crystal, space group, system, method, remark, result, expt.
L10 RhV, -, -, hybrid DFT (HSE06), doubtful: it includes the strain energy of another functional's geometry, enthalpy of formation -0.47 eV/atom, -
tetragonal Pd₂Ti, I4/mmm, -, DFT (LDA), -, DOS within ~0.4 eV of EF 0.654 states/eV per atom, -
tetragonal ZnRu₄V₂Si, P4/mmm, periodic 1/1 multilayer, MS2, doubtful: it includes the strain energy of another functional's geometry, enthalpy of formation -0.54 eV/atom, -
KNbO3, Amm2, -, SevenNet-l3i5 (machine-learned potential), -, mean atomic volume 13.7 A^3/atom, volume 12.94 Å³/atom (diffraction)